DFT results

We ran r²SCAN on fcc nickel and found that its mean atomic volume is 11 A^3/atom. When it is measured, the volume is 10.94 Å³/atom (293 K, diffraction).